formula  space group  case  functional  remark  highest-frequency Γ mode without LO–TO splitting [cm^-1]  measured
HfTiN2  P4/mmm  -  r2SCAN  without LO-TO splitting  565  -
B1 carborundum  -  -  non-SCC DFTB (tight binding)  without LO-TO splitting  836  SiC (3-layer polytype, F-43m): highest zone-centre phonon 795 cm⁻¹ (Raman)
SrGaGeH  P3m1, no. 156  ε_biax = -1% in the (10-10) plane  PBE  without LO-TO splitting  1108  -
cubic perovskite potassium germanium triiodide  -  -  LDA  without LO-TO splitting  99  -
W4S2Se3Te3  P3m1, no. 156  -  rVV10  without LO-TO splitting  376  -
FeIr2Ni4Ge  P4/mmm, no. 123  -  MACE-MPA-0 (machine-learned potential)  without LO-TO splitting  240  -
NiCuAl2  P4/mmm, no. 123  -  PBE  without LO-TO splitting  343  -
Cu2CoAg  Pmmm, no. 47  -  MACE-MPA-0 (machine-learned potential)  without LO-TO splitting  216  -
KRbSn2O3  R-3m, no. 166  -  LDA  without LO-TO splitting  719  -
C15 ZrMo2  Fd-3m  +1.6% biaxial strain in the (001) plane  EAM (force field)  without LO-TO splitting  301  -
Cu2HgSiSe4  I-4, no. 82  -  PET-MAD-S 1.6 (machine-learned potential)  without LO-TO splitting  364  -
Hf3VO8  Amm2, no. 38  -  PET-OMat-S (machine-learned potential)  without LO-TO splitting  706  -
lead metastannate (PbSnO3)  P4mm, no. 99  -  PBEsol  without LO-TO splitting  645  -
HgZnSeTe  R3m, no. 160  -  PBE  without LO-TO splitting  193  -
cadmium(II) oxide (CdO)  P4_2/mnm, no. 136  -  PET-OMat-S (machine-learned potential)  without LO-TO splitting  468  CdO (rocksalt, Fm-3m): highest zone-centre phonon 262 cm⁻¹ (infrared measurements)
lithium indate (LiInO2)  P4_12_12, no. 92  -  SevenNet-0+D3(BJ) (machine-learned potential)  without LO-TO splitting  602  -
NiFe  Pm-3m, no. 221  at 7.5 gigapascals  PBE  without LO-TO splitting  227  -
alpha-beryllium sulphate  -  -3% strain along the [110] axis, no transverse cell relaxation  PBEsol  without LO-TO splitting  1099  -
W3MoFe8  P3m1  -  SevenNet-0 (machine-learned potential)  without LO-TO splitting  421  -
Sr2HgGa2O6  R-3m, no. 166  -  MACE-MPA-0 (machine-learned potential)  without LO-TO splitting  706  -
In2SeS  Pmn2_1, no. 31  -  PBEsol  without LO-TO splitting  290  -
Hf6CoNi3Si6  Cm, no. 8  -  PET-OMat-S (machine-learned potential)  without LO-TO splitting  404  -
B2 cobalt monoaluminide  -  biaxially strained by +2% in the (001) plane, cell otherwise fixed  EAM (force field)  without LO-TO splitting  265  -
InGaSb2  P3m1  -  PBE  without LO-TO splitting  195  -
PbSi5N8  R-3m, no. 166  ε_biax = +1.5% in the (0001) plane  PBEsol  without LO-TO splitting  842  -
orthorhombic tridymite (silicon dioxide)  C222_1, no. 20  ε_biax = -1.2% in the (001) plane  PBE  without LO-TO splitting  1222  unstrained SiO2 (P42/mnm): highest zone-centre phonon 966.2 cm⁻¹ (Raman)
trigonal tellurium  P3_121, no. 152  at 1.5 gigapascals  r²SCAN+rVV10  without LO-TO splitting  135  Te (crystalline tellurium, P3121) at ambient pressure: highest zone-centre phonon 142 cm⁻¹ (Raman scattering)
wurtzite boron monophosphide  -  uniaxially strained by -3% along [11-20]  GFN1-xTB (tight binding)  without LO-TO splitting  819  unstrained BP (zinc blende, F-43m): highest zone-centre phonon 794 cm⁻¹ (300 K, Raman scattering)
CaY  Pm-3m, no. 221  -3% strain along the [110] axis, no transverse cell relaxation  PET-MAD-S 1.6 (machine-learned potential)  without LO-TO splitting  185  -
SiGe  P-3m1  -1.2% biaxial strain in the (0001) plane  Tersoff (force field)  without LO-TO splitting  521  Si0.5Ge0.5 (diamond-type random alloy, Fd-3m): highest zone-centre phonon 490 cm⁻¹ (film, 300 K, Raman scattering)
Cu3Co  Fm-3m, no. 225  -  PBE  not the ground state; without LO-TO splitting  238  -
Sr2PbZrO6  Fm-3m  at 5 GPa  SevenNet-0 (machine-learned potential)  without LO-TO splitting  839  -